PET-OMAD-S (machine-learned potential) run on Ge3Se4 [C2/m, no. 12] finished: heat of formation = -0.20 eV/atom
DFT-PBEsol run on delafossite silver indium oxide [R-3m, no. 166], -1% biaxial strain in the (11-20) plane finished: volume = 14.5 Å³ per atom; vs measured: unstrained AgInO2 (R-3m): volume = 14.63 Å³/atom (diffraction)
DFT-HSE06 run on Pb3BeSSe3 [Cm, no. 8] finished: computed VBM–CBM gap = 1.48 eV
DFT-PBEsol run on CaTiIrAl [P4/nmm, no. 129], -0.5% biaxial strain in the (110) plane finished: energy difference ΔE with respect to the unstrained lattice = 0.584 meV/atom, average in-plane stress (σxx + σyy)/2 (tensile > 0) = -0.948 GPa
optPBE-vdW run on ordered Y3Ru2Zn0.5Cd0.5 [P4/mmm, no. 123] finished: N(E) within ~0.4 eV of EF = 0.642 states/eV per atom
DFT-HSE06 run on Nb2MoO8 [Cmm2] finished: volume = 13.8 Å³ per atom
GW (G0W0 from HSE06) run on ordered Sc0.25Ga0.25Al0.5N [Cm, no. 8] finished: computed VBM–CBM gap = 5.01 eV
DFT-HSE06 run on HgGaSbTe [R3m, no. 160] finished: computed minimum vertical band gap = 0.195 eV
HSE12s run on Ti3Sn [Pm-3m, no. 221], +1.6% biaxial strain in the (001) plane, other dimensions held finished: computed VBM–CBM gap = 0.00 eV
DFT-HSE06 run on α-nickel molybdate, +2.4% biaxial strain in the (001) plane, other dimensions held (remark: doubtful) finished: electron band mass = 3.96 m_e
HISS run on Ti7Ni6 [R-3m], +1.5% biaxial strain in the (0001) plane finished: computed VBM–CBM gap = 0.00 eV
vdW-DF-C09 run on Rh4Ni2In2BC [I4/mmm] finished: computed VBM–CBM gap = 0.00 eV